First-principles data

* MoCo in R-3m: SCAN (remark: not the ground state) computed VBM–CBM gap 0.00 eV
* BiBa3Na3P2 in P-6, [0001]–[11-20] shear strain: +3.6%: HSE06@PBE computed VBM–CBM gap 1.11 eV
* ordered Zr0.75Ti0.25O2 in I-42m, +1.5% (001) biaxial strain: r²SCANh computed VBM–CBM gap 4.64 eV
* ordered Sn0.75Ge0.25O2 in Immm, -1.5% strain applied along the [010] axis: DFT-PBEsol computed VBM–CBM gap 0.41 eV
* alpha-TeO2 in P41212: HSE06@PBE computed VBM–CBM gap 3.99 eV [expt.: band gap 3.58 eV (powder, 295 K, diffuse reflectance)]
* β-GaAlO3 in C2/m: PBE0@PBE computed VBM–CBM gap 5.50 eV [expt.: GaAlO3 (alloy, R-3c): band gap 6.45 eV (film, XPS energy-loss onset)]
* BiSbS3, sheet: HSE06@PBE computed VBM–CBM gap 1.42 eV
* Al3Nb4C6 in P63/mmc, cell parameters taken from Zr4Al3C6: DFT-PBE computed VBM–CBM gap 0.00 eV
* beta-InI3, +3% (001) biaxial strain: HSE06@PBE computed VBM–CBM gap 3.08 eV [expt.: unstrained InI3 (P21/c): band gap 2.71 eV (powder, diffuse reflectance)]
* TiHf2SiO8 in I-4m2, +1.2% strain applied along the [110] axis: optB88-vdW computed VBM–CBM gap 3.60 eV
* Ge3Si3N8 in R-3m, +1.5% biaxial strain in the (0001) plane, other dimensions held: HSE06@PBE computed VBM–CBM gap 2.73 eV
* Cd2Cs2Cl3Br3 in P-6m2, +1% (10-10) biaxial strain: DFT (LDA) computed VBM–CBM gap 2.89 eV
* WMoSe2Te2 in P-6m2, +1% biaxial strain in the (0001) plane, other dimensions held: GLLB-SC computed VBM–CBM gap 0.32 eV
* Li5CdAg6Sn4 in Fmm2: DFT-PBE computed VBM–CBM gap 0.00 eV
* SrCl2 in Pnnm: DFT-HSE06 computed VBM–CBM gap 6.57 eV [expt.: SrCl2 (Fm-3m): band gap 7.5 eV (Cl K and L2)]
* VTaO5 in I4mm: DFT-PBEsol (remark: doubtful: the gap is so narrow that the bands may be crossed or inverted) computed VBM–CBM gap 0.11 eV